Formula, Space group, Case, experimental value, Functional, Remark, Result
BaGa2B2O7, Cmcm, -, -, RS-DDH, -, calculated direct band gap 7.314 eV
HgPbZn8Se6Te4, C2, -, -, HSE06 hybrid DFT, -, calculated direct band gap 1.677 eV
disodium hexafluorotitanate, P-31m, lattice parameters set to Na2ZrF6 values, -, DD-r2SCANH, -, calculated direct band gap 10.76 eV
germanous oxide, P63mc, -, -, r2SCAN+rVV10, -, calculated direct band gap 2.232 eV
Ca3In2O6, I4/mmm, -, -, HSE06 hybrid DFT, -, calculated direct band gap 3.370 eV; median optical transition energy 8.894 eV
C2H2N2S, Pnma, -, -, r2SCAN meta-GGA, -, calculated direct band gap 2.408 eV
C3ClBrTe3, P21/c, at 4 GPa, -, r2SCAN+D3(BJ), -, calculated direct band gap 1.216 eV
ordered In0.5Al0.5Sb, R3m, under biaxial strain of +1% in the (0001) plane, -, rev-vdW-DF2, doubtful: the gap is so narrow that the bands may be crossed or inverted, calculated direct band gap 0.103 eV
ordered Mo0.75W0.25Te2, Imm2, -, -, rev-vdW-DF2, -, calculated direct band gap 0.920 eV
Mg2Zn3Te2O3, P1, -, -, mBJ, -, calculated direct band gap 2.015 eV
YCuS2, C2/m, -, -, HSE06 hybrid DFT, -, calculated direct band gap 2.551 eV; G_H 32.53 GPa; Young's modulus (Voigt–Reuss–Hill average) 83.63 GPa; VRH Poisson's ratio 0.285; longitudinal sound velocity v_l (polycrystalline) 5.007 km/s; transverse acoustic velocity v_T in polycrystalline form 2.744 km/s
BeP2, P21/c, +0.5% biaxial strain in the (010) plane, -, DFT (PBEsol), -, calculated direct band gap 0.995 eV
beta-gallium sesquiselenide, Cc, uniaxial strain ∥ [001]: +2%, unstrained Ga2Se3 (Cc): band gap = 2.28 eV (optical absorption edge), HSEsol, -, calculated direct band gap 1.980 eV
ordered PbMg3Se3.5S0.5, Cm, -, -, HSE06 hybrid DFT, -, calculated direct band gap 2.492 eV
ordered InP0.875Sb0.125, P-4m2, lattice parameters set to In8As7Sb values, -, HSE06 hybrid DFT, -, calculated direct band gap 0.560 eV
chalcopyrite silver aluminum ditelluride, -, -, band gap = 2.27 eV, HSE06 hybrid DFT, -, calculated direct band gap 2.074 eV
HgZn3S2Se2, R3m, "+2% biaxial strain in the (0001) plane, other dimensions held", -, DFT (PBEsol), doubtful: the gap is so narrow that the bands may be crossed or inverted, calculated direct band gap 0.097 eV
CH7N7O4, Pc, under biaxial strain of +3.6% in the (001) plane, -, rVV10, -, calculated direct band gap 2.316 eV
In2SnSi3O11, P1, -, -, mBJ, -, calculated direct band gap 4.396 eV
K2TeAt6, I4/m, -, -, DFT-LDA, -, calculated direct band gap 1.320 eV
C2H6Zn, P21/c, -, -, mBEEF, -, calculated direct band gap 5.157 eV
WMoS3Se, -, "sheet, +1% uniaxial strain in its plane, at right angles to a shortest lattice vector", -, DFT (PBEsol), -, calculated direct band gap 1.654 eV
C2Br6Zn, P21/c, at 2 GPa, -, DSH, -, calculated direct band gap 4.753 eV
ordered In0.5Ga1.5Al2NSb3, Cm, -, -, HSE12s, -, calculated direct band gap 0.231 eV